We ran r²SCAN on gallium replacing copper (GaCu) in orthorhombic lanthanum cuprate (1-in-4 replacement) and found that its length of lattice vector a is 5.373 Å, its cell length b is 12.94 Å, its lattice constant c is 5.558 Å, its mean distance between the dopant and its 4 nearest neighbours is 1.903 Å and its relative change in volume per atom is 1.368 %.
We ran r²SCAN on platinum replacing palladium (PtPd) in Pd₃In₇ in Im3̄m (1-in-12 replacement) and found that its length of lattice vector a is 9.500 Å, its mean distance between the dopant and its 9 nearest neighbours is 2.806 Å and its relative change in volume per atom is 0.020 %.
When niobium replacing hafnium (NbHf) (13-fold site) in Hf₆CoZn₂ in P6̄2m (with 8.33% niobium) is calculated with r²SCAN, the length of lattice vector a is 7.732 Å, the lattice constant c is 3.238 Å, the mean distance between the dopant and its 13 nearest neighbours is 3.058 Å and the relative change in volume per atom is -1.262 %.
When YSc4In2N7 in C2/m is calculated with HSE, the length of lattice vector a is 10.66 Å, the cell length b is 3.256 Å, the lattice constant c is 9.819 Å and the conventional unit cell angle β is 95.86 deg.
When aluminum replacing tin (AlSn) (next to 4 Ge) in SnGe in R3̄m (1-in-16 replacement) is calculated with r²SCAN, the length of lattice vector a is 4.302 Å, the lattice constant c is 42.65 Å, the mean distance between the dopant and its 4 nearest neighbours is 2.506 Å and the relative change in volume per atom is -1.712 %.
We ran r²SCAN on CaAl₂Te₄ in Cccm and found that its length of lattice vector a is 6.756 Å, its cell length b is 11.55 Å and its lattice constant c is 11.56 Å.
When cobalt replacing iron (CoFe) (site 2 of 2) in UFe₈Al₄ in I4/mmm (with 6.25% cobalt) is calculated with GGA-PBEsol (remark: doubtful), the length of lattice vector a is 8.382 Å, the lattice constant c is 4.688 Å and the mean distance between the dopant and its 10 nearest neighbours is 2.537 Å.
When O substituting for N in Ti3InN in Pm-3m (1 in 8) is calculated with r²SCAN, the length of lattice vector a is 4.182 Å, the mean distance between the dopant and its 6 nearest neighbours is 2.107 Å and the relative change in volume per atom is 0.060 %.
When TaNb₃Co₈ in P3m1 is calculated with r²SCAN, the length of lattice vector a is 4.788 Å and the lattice constant c is 7.885 Å.
We ran r²SCAN on Mo substituting for Nb (next to 2 Au and 12 Nb) in Nb3Au2 in I4/mmm (1 in 15) and found that its length of lattice vector a is 3.390 Å, its lattice constant c is 15.30 Å, its mean distance between the dopant and its 14 nearest neighbours is 3.015 Å and its relative change in volume per atom is -0.665 %.
When Co₇Cu₃ in P3m1 is calculated with GGA-PBEsol, the length of lattice vector a is 2.466 Å and the lattice constant c is 20.22 Å.
We ran r²SCAN on Ir₃Se₂Te₄ in C2/m and found that its length of lattice vector a is 19.58 Å, its cell length b is 3.942 Å, its lattice constant c is 5.276 Å, its crystal density is 10.16 g/cm3, its mean nearest-neighbour distance is 2.578 Å and its conventional unit cell angle β is 92.36 deg.
We ran rVV10 on yttrium replacing molybdenum (YMo) in 2H-molybdenum disulfide in P6₃/mmc (1-in-8 replacement) and found that its length of lattice vector a is 3.300 Å, its lattice constant c is 12.29 Å, its mean distance between the dopant and its 6 nearest neighbours is 2.615 Å and its relative change in volume per atom is 4.197 %.
When tin replacing gallium (SnGa) (site 1 of 3) in La₂Rh₃PdGa₄ in C222 (1-in-12 replacement) is calculated with GGA-PBEsol (remark: doubtful: the k-mesh, or the interpolation on it, may be too coarse), the length of lattice vector a is 6.025 Å and the cell length b is 6.054 Å.
We ran r²SCAN on Ba3In3Ga2 in P63/mmc and found that its length of lattice vector a is 6.263 Å and its lattice constant c is 14.90 Å.
We ran r²SCAN on silver replacing niobium (AgNb) in Nb₃Te₄ in P6₃/m (1-in-12 replacement) and found that its length of lattice vector a is 10.88 Å, its lattice constant c is 3.730 Å, its mean distance between the dopant and its 8 nearest neighbours is 2.987 Å and its relative change in volume per atom is 1.899 %.
We ran GGA-PBEsol on Mg₃La₃Ir₂Au in P31m and found that its length of lattice vector a is 7.552 Å and its lattice constant c is 4.094 Å.
When Co₃Ni₂Cu₃ in R3m is calculated with GGA-PBEsol, the length of lattice vector a is 2.463 Å and the lattice constant c is 48.89 Å.
When phosphorus replacing nitrogen (PN) (6-fold site) in strontium mononitride in C2/m (1-in-16 replacement) is calculated with r²SCAN, the length of lattice vector a is 13.58 Å, the cell length b is 3.841 Å, the lattice constant c is 6.869 Å, the mean distance between the dopant and its 6 nearest neighbours is 2.880 Å and the relative change in volume per atom is 3.901 %.
When LuH₂O₂Cl in Pnma is calculated with HSE, the length of lattice vector a is 12.78 Å, the cell length b is 3.519 Å and the lattice constant c is 6.238 Å. In experiments on LuH2O2Cl (Pnma), a = 12.609, b = 3.509, c = 6.184 Å (140 K, diffraction, on the paper's own axes).
We ran r²SCAN on N substituting for C in CsAuC2 in P4/mmm (1 in 32) and found that its length of lattice vector a is 4.775 Å, its lattice constant c is 5.181 Å, its average distance from the dopant atom to the nearest neighboring atom is 1.177 Å and its relative change in volume per atom is -0.659 %.
We ran r²SCAN on calcium replacing barium (CaBa) in BaAgBi in P6₃/mmc (1-in-8 replacement) and found that its length of lattice vector a is 4.965 Å, its lattice constant c is 9.202 Å, its mean distance between the dopant and its 12 nearest neighbours is 3.615 Å and its relative change in volume per atom is -2.129 %.
We ran r²SCAN on Sc₄Al₃N₇ in Cm and found that its length of lattice vector a is 10.13 Å, its cell length b is 3.056 Å and its lattice constant c is 9.202 Å.
When phosphorus replacing antimony (PSb) (site 3 of 4) in GaAl₄AsSb₄ in R3m (1-in-28 replacement) is calculated with r²SCAN, the length of lattice vector a is 4.287 Å, the lattice constant c is 52.45 Å, the mean distance between the dopant and its 4 nearest neighbours is 2.427 Å and the relative change in volume per atom is -1.076 %.
We ran r²SCAN on cobalt replacing nickel (CoNi) (site 1 of 2) in HfMoNi₆ in P6̄m2 (1-in-18 replacement) and found that its length of lattice vector a is 5.125 Å, its lattice constant c is 4.240 Å, its mean distance between the dopant and its 12 nearest neighbours is 2.558 Å and its relative change in volume per atom is -0.198 %.
When hydrogen replacing oxygen (HO) (4-fold site) in strontium orthostannate in Cmce (1-in-16 replacement) is calculated with r²SCAN, the length of lattice vector a is 5.692 Å, the cell length b is 12.75 Å, the lattice constant c is 5.822 Å, the mean distance between the dopant and its 2 nearest neighbours is 2.019 Å and the relative change in volume per atom is 1.462 %.
We ran r²SCAN on Mg2FeCo3 in R-3m and found that its length of lattice vector a is 4.863 Å and its lattice constant c is 11.92 Å.
We ran r²SCAN on rubidium replacing barium (RbBa) in Ba₂LaRuO₆ in P1̄ (1-in-6 replacement) (remark: not the ground state) and found that its length of lattice vector a is 6.043 Å, its cell length b is 6.043 Å, its lattice constant c is 6.054 Å, its mean distance between the dopant and its 12 nearest neighbours is 3.118 Å and its relative change in volume per atom is -0.029 %.
We ran GGA-PBEsol on Pb4S3Se in P-1 and found that its length of lattice vector a is 4.211 Å, its cell length b is 9.424 Å and its lattice constant c is 11.14 Å.
We ran r²SCAN on Ta2Rh3 in Fdd2 and found that its length of lattice vector a is 9.435 Å, its cell length b is 13.17 Å, its lattice constant c is 4.959 Å, its crystal density is 14.46 g/cm3, its mean nearest-neighbour distance is 2.603 Å and its min. internuclear distance is 2.599 Å.
When gallium replacing aluminum (GaAl) in TaIr₃Al₂ in P4/mmm (1-in-8 replacement) is calculated with r²SCAN, the length of lattice vector a is 2.917 Å, the lattice constant c is 10.03 Å, the mean distance between the dopant and its 8 nearest neighbours is 2.587 Å and the relative change in volume per atom is 0.224 %.
When MgCdSe₂ in Cm is calculated with r²SCAN, the length of lattice vector a is 14.17 Å, the cell length b is 4.277 Å and the lattice constant c is 7.381 Å.